Within r2SCAN meta-GGA, TiTaSi in Fddd is found to have a cell volume per atom of 15.8 Å^3/atom. ordered MgGe0.5Si0.5N2 in #31 was studied in r2SCAN meta-GGA, where its cell volume per atom equals 11.1 Å^3/atom. When Ti3Pt (Pm-3n) is measured, the volume is 15.91 Å³/atom (diffraction). Within r2SCAN meta-GGA, A15 Ti3Pt (spin polarisation off) is found to have a cell volume per atom of 15.8 Å^3/atom. Cr1 K1 O7 V2 in #13 was studied in HSE06 hybrid DFT, where its cell volume per atom equals 12.1 Å^3/atom.